Computed values

Compound & Symmetry & Case & Method & Remark & Result & observed \\
\hline
Ta9As2Te16 & P1 & middle pair & HISS & doubtful: it includes the strain energy of another functional's geometry & interaction energy of the pair (negative for attraction) 0.112 eV & - \\
SbAs$_{2}$Se$_{6}$ & C2/c, no. 15 & (010) surface plane, 10.4 Å film & hybrid DFT (HSE06) & - & density of states within about 0.2 eV of the Fermi level 0.282 states/eV per atom & - \\
calcium rhodium palladium germanide (Ca$_{2}$RhPd$_{3}$Ge$_{4}$) & P$\bar{4}$m2, no. 115 & neutral Rh$_{\mathrm{i}}$ defect, 40-atom cell, from the pure elements & hybrid DFT (HSE06) & doubtful: it includes the strain energy of another functional's geometry & defect formation energy 0.81 eV & - \\
Ti$_{2}$NbRu$_{3}$ intermetallic & P4/mmm, no. 123 & - & vdW-DF-cx & - & energy of formation -0.58 eV/atom & - \\
strontium hafnium nitride (SrHf$_{2}$N$_{3}$) & C2/m, no. 12 & - & optB88-vdW & - & density of states within about 0.4 eV of the Fermi level 0.258 states/eV per atom & - \\
epsilon-indium monoselenide & - & atomically thin sheet, 2 layers & SCAN & - & electron affinity 4.49 eV & InSe (layered, R3m): electron affinity = 4.45 eV (few layers) \\
Sc$_{3}$RhGa$_{2}$ intermetallic & P4/mmm, no. 123 & neutral Sc$_{\mathrm{Ga}}$ defect, 24-atom cell & DFT (r2SCAN) & - & largest shift of a host atom 0.245 Å & - \\
titanium vanadium carbide (Ti$_{3}$VC$_{3}$) & Cmcm, no. 63 & Ta$_{\mathrm{Ti}}$ defect (site 2 of 2), 1 in 12 & PET-OMAD-S (machine-learned potential) & - & substitution energy 0.04 eV & - \\
zirconium iron silicide (ZrFe$_{4}$Si$_{2}$) & P4$_{2}$/mnm, no. 136 & (001) surface plane, 9.2 Å film & hybrid DFT (HSE06) & - & computed band gap 0.00 eV & - \\
In$_{6}$AsP$_{5}$ & P31m, no. 157 & - & DFT-PBEsol & - & volume 25.8 Å³/atom & - \\
TiMo$_{3}$Se$_{3}$Te$_{5}$ & P1, no. 1 & neutral V$_{\mathrm{Te}}$ defect (site 1 of 5), 24-atom cell & rVV10 & doubtful: it relaxed to a cell whose proportions differ from the given one's by over 8% & density of states within about 0.4 eV of the Fermi level 0.579 states/eV per atom & - \\
BaNiGa$_{2}$ intermetallic & P2$_{1}$/m, no. 11 & - & DFT (r2SCAN) & - & density of states within about 0.4 eV of the Fermi level 0.563 states/eV per atom & - \\
manganese iodide (MnI$_{4}$) & P$\bar{1}$, no. 2 & - & SOGGA11 & doubtful: the moment doesn't fit the electron count, so bands are partly filled on this k-mesh & largest spin moment on one atom 3.105 μB & - \\
ordered Sn$_{0.25}$Ge$_{0.5625}$Si$_{0.1875}$ & P1, no. 1 & P$_{\mathrm{Ge}}$ defect (site 7 of 9), 1 in 18 & hybrid DFT (HSE06) & - & computed gap between filled and empty levels 0.000 eV & - \\
yttrium nitride (Y$_{5}$N) & R$\bar{3}$m, no. 166 & (11$\bar{2}$0) surface plane, 6.9 Å film & r2SCAN+SOC & - & computed band gap 0.00 eV & - \\
Ra$_{2}$PbTeO$_{6}$ & Fm$\bar{3}$m, no. 225 & Al$_{\mathrm{Pb}}$ defect, 1 in 4 & r2SCAN+rVV10 & - & computed widest gap near the Fermi level 1.146 eV; computed gap between filled and empty levels 0.000 eV & - \\
hafnium silicate & I4$_{1}$/amd, no. 141 & K$_{\mathrm{Hf}}$ defect, 1 in 8 & DFT (r2SCAN) & - & net spin moment of the cell 2.999 μB; largest spin moment on one atom 0.167 μB & - \\
LiYB$_{4}$H$_{16}$ & P$\bar{4}$2m, no. 111 & neutral V$_{\mathrm{H}}$ defect (site 2 of 3), 44-atom cell & DFT (r2SCAN) & - & net spin moment of the cell 1 μB; largest spin moment on one atom 0.122 μB & - \\
ordered LiCl$_{0.75}$Br$_{0.25}$ & Pm$\bar{3}$m, no. 221 & neutral Cl$_{\mathrm{Br}}$ defect, 32-atom cell, from the pure elements & DFT-PBEsol & - & defect formation energy -0.52 eV & - \\
Sn2GeSi2 & C2/m & Sb substituting for Ge, 1 in 6 & MACE-MPA-0 (machine-learned potential) & - & substitution energy 0.24 eV & - \\
Li2S & P63/mmc & (11-20) surface, 9.7 Å film & LAK & - & ionization energy 5.38 eV & - \\
YScPd & Pnma & (001) surface, 16.6 Å film & MACE-MPA-0 (machine-learned potential) & - & surface energy 0.98 J/m2 & - \\
MoAl$_{2}$ intermetallic & Cmcm, no. 63 & (001) surface plane, 5.5 Å film & PBEsol+DMFT & - & largest lasting moment of a d shell in the paramagnet 0.426 μB; largest instantaneous moment of a d shell 1.841 μB; mass enhancement of the quasiparticles 1.243 & - \\
MnFe$_{4}$Co intermetallic & P3m1, no. 156 & (11$\bar{2}$0) surface plane, 3.6 Å film & hybrid DFT (HSE06) & doubtful: it includes the strain energy of another functional's geometry & surface energy 3.45 J/m2 & - \\